| Formula | Symmetry | Case | Method | Remark | Result | measured |
|---|---|---|---|---|---|---|
| cubic calcium fluoride | - | +1.5% uniaxial strain along [110] | r2SCAN | - | volume 13 Å³/atom | unstrained CaF2 (Fm-3m): volume 13.59 Å³/atom (diffraction) |
| BaCuCrAs2 | I-4m2 | - | PBEsol | - | density of states within about 0.4 eV of the Fermi level 0.483 states/eV per atom; spin polarisation near the Fermi level 73.67 %; largest spin moment on one atom 2.761 μB | - |
| NaIF2 | P63/mmc | - | TM | - | energy of formation -1.9 eV/atom | - |
| CaVNiAs2 | I-4m2 | on the lattice of SrVNiAs2 | PBEsol | - | lowest optical phonon at the zone centre (negative if imaginary) 90.99 cm⁻¹ | - |
| Y3Ru2Cd | P4/mmm | - | HSE06 | doubtful: it includes the strain energy of another functional's geometry | energy of formation -0.5 eV/atom | - |
| Ge2 Si2 W1 Zr1 | No. 12 | - | PET-OMAD-S (machine-learned potential) | - | energy of formation -0.3 eV/atom | - |
| Ac1 K2 Sc1 Se4 | No. 10 | - | PBEsol | - | static permittivity 18 | - |
| Zn3C | R-3m | - | r2SCAN | - | volume 14 Å³/atom | - |
| Ca3 O4 Zn1 | No. 139 | - | PBEsol | without LO-TO splitting | top optical phonon 448 cm-1 | - |
| B5N3PAs | Imm2 | - | LDA | - | calculated smallest direct gap 0.346 eV | - |
| CrFe4Pt | F-43m | - | r2SCAN+rVV10 | - | volume 13 Å³/atom | - |
| Co1 Ir1 Si2 | No. 31 | - | PBEsol | without LO-TO splitting | top optical phonon 509 cm-1 | - |